| Compound | Symmetry | Case | Method | Result | expt. |
|---|---|---|---|---|---|
| AlSH | No. 1 | - | DD-RSH-CAM | calculated band gap 3.6 eV | - |
| In4NSbPAs | No. 8 | - | PBE0 | volume 25 Å³ per atom | - |
| antiperovskite Sr3PbO | No. 221 | - | TM | volume 27 Å³ per atom | volume 27.32 Å³/atom (diffraction) |
| PbCdSn2Se4 | No. 47 | under +3.38% shear between [100] and [010] | sX-LDA | calculated band gap 0.0 eV | - |
| Nb2CoAl8 | P4/mmm | - | PBEsol | bulk modulus 131 GPa | - |
| delta-Pd2Al3 | - | +1% (11-20) biaxial strain | MVS | density of states within about 0.2 eV of the Fermi level 0.221 states/eV per atom | - |
| In6P2AsSb3 | No. 156 | - | PBEsol | lowest optical phonon at the zone centre (negative if imaginary) 23.83 cm⁻¹ | - |
| RhCu2Al3 | No. 123 | - | r²SCAN-L | density of states within about 0.2 eV of the Fermi level 0.353 states/eV per atom | - |
| KIrS2 | No. 164 | - | r2SCAN | static dielectric constant 9 | - |
| TiTa2C2 | No. 71 | - | PET-OMat-S (machine-learned potential) | volume 13 Å³ per atom | - |
| MgTlInZnF6 | No. 216 | - | MS2 | volume 14 Å³ per atom | - |
| Ce2Ru2Zn | No. 71 | - | PBEsol | lowest optical phonon at the zone centre (negative if imaginary) 60.21 cm⁻¹ | - |